First-principles data

HSE run on trigonal PdCo2La6 (P-31m), P-31m order with 67% unlike pairs finished: density of electronic states g(E) within roughly 0.4 eV on either side of the Fermi level = 0.825 states/eV per atom
r²SCAN run on SrZn2YTe4 (P2/m) finished: density = 5.699 g/cm3, average nearest-neighbor distance ⟨d_NN⟩ = 2.995 Å, cell length a = 7.661 Å, b = 4.232 Å, cell parameter along the c axis = 7.862 Å, cell angle beta (conventional cell) = 110.8 °
r²SCAN run on trigonal Sn2TeSe6 (P-31m) finished: calculated band gap E_g = 0.48 eV
PBEsol+DMFT run on tetragonal Co8Nb (I4/mmm), on the lattice of MnCo8 finished: largest local d moment surviving at long times in the paramagnet = 0.560 Bohr magnetons, largest instantaneous d-shell magnetic moment = 1.734 Bohr magnetons, quasiparticle mass renormalization = 1.905
r²SCAN run on zircon-type ScPO4 (I41/amd), +2.4% uniaxial strain along [100] finished: calculated band gap E_g = 5.13 eV; vs expt.: unstrained ScPO4 (I41/amd): optical gap = 7.0 eV (single crystal, excitonic)
r²SCAN run on tetragonal Pd4RhSc5 (P4/mmm) finished: cell length a = 3.280 Å, cell parameter along the c axis = 16.42 Å, density = 7.080 g/cm3, average nearest-neighbor distance ⟨d_NN⟩ = 2.836 Å
GGA-PBEsol run on trigonal Zn3As2 (P-3m1) finished: density = 6.406 g/cm3, average nearest-neighbor distance ⟨d_NN⟩ = 2.563 Å, cell length a = 3.961 Å, cell parameter along the c axis = 6.601 Å, mean bond length between the As site and its 7 nearest neighbours = 2.617 Å; vs expt.: Zn3As2 (tetragonal): density = 5.528 g/cm³
mBJ run on orthorhombic ordered Rb0.5K0.5CO (Cmcm), +3% uniaxial strain along [010], other dimensions held (remark: doubtful) finished: directionally averaged hole effective mass (harmonic mean) = 4.445 m0
TM run on tetragonal Ge6Si3C (I-4m2) finished: calculated band gap E_g = 0.00 eV
GGA-PBEsol run on orthorhombic ordered Cd0.4Zn0.6S0.4Se0.6 (Imm2) finished: Hill shear modulus = 22.98 GPa, Young's modulus E in the Hill approximation = 61.55 GPa, Poisson's ratio from the Hill-averaged bulk and shear moduli = 0.339, speed of sound (longitudinal, polycrystalline) = 4.272 km/s, speed of sound (shear waves, polycrystal) = 2.107 km/s
PET-MAD-S 1.6 (machine-learned potential) run on cubic SnIn4Te4 (Pa-3) finished: formation energy from the elements = -0.40 eV per atom
revTPSS run on tetragonal Zn2PbMg2Te5 (I-4m2) (remark: doubtful: it includes the strain energy of another functional's geometry) finished: formation energy from the elements = -0.49 eV per atom